Calculated properties

- In5As4Sb (space group R3m), under 2 GPa: r2SCAN cell volume per atom 28.8 Å3/atom
- InGa4As4Sb (space group Imm2): PET-MAD-S 1.6 (machine-learned potential) cell volume per atom 25.1 Å3/atom
- NbSi4C5 (space group Imm2): PET-OMAD-S (machine-learned potential) cell volume per atom 11.1 Å3/atom
- BiScO3 (space group R-3): LDA cell volume per atom 13.3 Å3/atom; vs experimental value: BiScO3 (C2): volume 13.73 Å³/atom (diffraction)
- BaPt2As (space group I-42d), -2% axial strain in the [110] direction: HISS cell volume per atom 27.5 Å3/atom
- K3AuSeS (space group R3c): r2SCAN cell volume per atom 33.2 Å3/atom
- In4PAsSb2 (space group P3m1): r2SCAN+D3(BJ)-ATM cell volume per atom 30.7 Å3/atom
- InMoO4F (space group C2/m), -3% uniaxial strain along [001]: r2SCAN cell volume per atom 16.8 Å3/atom
- ZnCdSn3O8 (space group Cm): r2SCAN cell volume per atom 13.0 Å3/atom
- Ti4Ta4SiGe3 (space group Amm2), +2.4% biaxial strain in the (100) plane: rev-vdW-DF2 cell volume per atom 17.7 Å3/atom
- In2Al3N2Sb3 (space group R3m): r2SCAN+D4 cell volume per atom 22.9 Å3/atom
- BaMgZnSe3 (space group Cmcm): PBEsol cell volume per atom 24.3 Å3/atom
- wurtzite zinc sulphide: PET-MAD-S 1.6 (machine-learned potential) cell volume per atom 19.6 Å3/atom; vs experimental value: volume 19.81 Å³/atom (diffraction)
- BaSrCuAs2 (space group Cmc21): rev-vdW-DF2 cell volume per atom 28.2 Å3/atom
- SrRhCoAs2 (space group I-4m2): PET-OMat-S (machine-learned potential) cell volume per atom 19.4 Å3/atom
- tantalum(V) nitride (Ta3N5) (space group Cmcm), biaxially strained by +2.25% in the (010) plane: PBEsol cell volume per atom 13.0 Å3/atom; vs experimental value: unstrained Ta3N5 (Cmcm): volume 12.73 Å³/atom (diffraction)
- HfNb4Mo (space group Amm2): PBEsol cell volume per atom 17.7 Å3/atom
- Al5P3As2 (space group I-4m2): PET-OMAD-S (machine-learned potential) cell volume per atom 21.4 Å3/atom
- HfGeS2 (space group R-3m): HSE06 cell volume per atom 22.2 Å3/atom
- Sc2CH2 (space group P-3m1), biaxially strained by -0.5% in the (0001) plane: HSE06 cell volume per atom 10.7 Å3/atom
- zirconium trisulfide (ZrS3) (space group P21/m), +1.5% axial strain in the [010] direction: GFN1-xTB (tight binding) (remark: doubtful: it relaxed to a cell whose proportions differ from the given one's by over 8%) cell volume per atom 19.0 Å3/atom
- Rb2SeCl4IBr (space group I4mm), biaxially strained by +2.4% in the (110) plane: PET-OMat-S (machine-learned potential) cell volume per atom 35.1 Å3/atom
- Cu2O (space group Pn-3m), at 8 GPa: r2SCAN cell volume per atom 12.1 Å3/atom; vs experimental value: Cu2O (Pn-3m) at ambient pressure: volume 12.96 Å³/atom (diffraction)
- In2B2N3As (space group Pmm2): BEEF-vdW cell volume per atom 13.9 Å3/atom
- TiNi2B2 (space group I4/mmm): rMS-RPBEl cell volume per atom 9.5 Å3/atom
- stannite copper cadmium tin selenide, +3% axial strain in the [001] direction: r2SCAN+D3(BJ)+SOC cell volume per atom 24.3 Å3/atom; vs experimental value: unstrained Cu2CdSnSe4 (I-42m): volume 24.26 Å³/atom (diffraction)
- YBiO2F2 (space group P-4m2): r2SCAN cell volume per atom 14.1 Å3/atom
- CaY3 (space group P4/mmm): SCAN cell volume per atom 35.2 Å3/atom
- RuRh2Ga3 (space group P4/mmm): rSCAN cell volume per atom 13.5 Å3/atom
- Ta4TiW5 (space group P4/mmm): r2SCAN cell volume per atom 16.6 Å3/atom
- cubic dicalcium stannide, +2% axial strain in the [001] direction: r2SCAN cell volume per atom 36.4 Å3/atom
- 2H-ScCuO2, -1% axial strain in the [1-100] direction: rigid-ion Morse (force field) cell volume per atom 12.6 Å3/atom; vs experimental value: unstrained ScCuO2 (P63/mmc): volume 12.78 Å³/atom (200 K, diffraction)